Calculated properties

Compound, Symmetry, Functional, Result, measured
tetragonal LuPt2Si2 (lutetium platinum silicide), I4/mmm, r2SCAN meta-GGA, distance between nearest silicon atoms 2.29 Å; dNN(Pt–Si) 2.44 Å; dNN(Lu–Si) 3.14 Å, -
orthorhombic NiFeF4 (nickel iron fluoride), Pnc2, r2SCAN+U, electron DOS mass mde 13 m₀; effective DOS Nc (T = 300 K) 1.2e+21 per cm³; E(next same-spin CB) − E(lowest CB) 0.01 eV; effective hole mass 44 m₀; mh* (DOS) 25 m₀; hole effective density of states (Nv) at 300 K 3.1e+21 per cm³, -
Zr6MoTe2, P-62m, r2SCAN meta-GGA, atomic volume 22.0 Å³ per atom, -
La2ScRh4Sn3, P-4m2, r2SCAN meta-GGA, formation energy per atom -0.86 eV per atom, -
tetragonal Fe14ZnSi (iron zinc silicide), P4/mmm, r2SCAN meta-GGA, N(EF) 0.55 per eV per atom, -
tetragonal YAu2Si2 (yttrium gold silicide), P4/nmm, r2SCAN meta-GGA, N(EF) 0.28 per eV per atom, -
rhombohedral S3Sb8, R-3m, r2SCAN+rVV10, Im ε_inter at ħω = 0.5 eV 36; Im ε_inter at ħω = 0.75 eV 23; Im ε_inter at ħω = 1 eV 18; Im ε_inter at ħω = 1.25 eV 16; Im ε_inter at ħω = 1.5 eV 19; Im ε_inter at ħω = 2 eV 32, -
triclinic C22H32S4, P-1, r2SCAN+rVV10, atomic volume 8.7 Å³ per atom, "volume 9.39 Å³/atom (293 K, diffraction)"
Fr2AgF6, I4/mmm, r2SCAN meta-GGA, net spin moment 0.00 μB/atom, -
hexagonal BaBi2S4 (barium bismuth sulfide), P-6, r2SCAN+rVV10, band center ε_3p − E_VBM of occupied S states -1.98 eV, -
tetragonal ScCuP2 (scandium copper phosphide), P4/nmm, r2SCAN meta-GGA, product of resistivity and electron mean free path along the least favourable axis 163 ×10⁻¹⁶ Ω m², -
NdCrGe3, P63/mmc, r2SCAN meta-GGA, average atomic basin volume of neodymium from Bader analysis 19.6 Å³; average atomic basin volume of chromium from Bader analysis 12.1 Å³; average atomic basin volume of germanium from Bader analysis 21.6 Å³, -
YSc(BO3)2, R-3, r2SCAN meta-GGA, n(Y 4d) per atom summed over filled states 1.0; band center ε_4d − E_VBM of occupied Y states -3.01 eV; n(Sc 3d) per atom summed over filled states 1.1; band center ε_3d − E_VBM of occupied Sc states -2.94 eV; n(B 2p) per atom summed over filled states 1.0; band center ε_2p − E_VBM of occupied B states -4.25 eV, -
SrLaSe2F, P4/nmm, r2SCAN+rVV10 shifted to the HSE06 gap, static refractive index n(0) 2.33; ion-clamped dielectric constant 5.43; real refractive index (589 nm) 2.46; optical birefringence (λ → ∞) 0.074; birefringence (λ = 589 nm) 0.123; photon energy at which the direct absorption coefficient reaches 1 μm⁻¹ 0.80 eV, -
hexagonal intermetallic SrTl2, P6_3/mmc, r2SCAN meta-GGA, average QTAIM charge of Sr 1.36 e; average QTAIM charge of Tl -0.68 e, -
CoSb2O3Cl2, P-1, r2SCAN+U+rVV10, n(O 2p) per atom summed over filled states 5.1; band center ε_2p − E_VBM of occupied O states -3.58 eV; n(Cl 3p) per atom summed over filled states 5.5; band center ε_3p − E_VBM of occupied Cl states -2.14 eV, -